- Heusler Co2MnGa: the study of a magnetic slab (r2SCAN) calculated gap in the insulating spin channel at the face 0.00 eV [experiment: band gap 0 eV (L2_1 full Heusler, metallic, no gap)]
- MnFeGa (Pnma): the study of a magnetic slab (r2SCAN) calculated gap in the insulating spin channel at the face 0.00 eV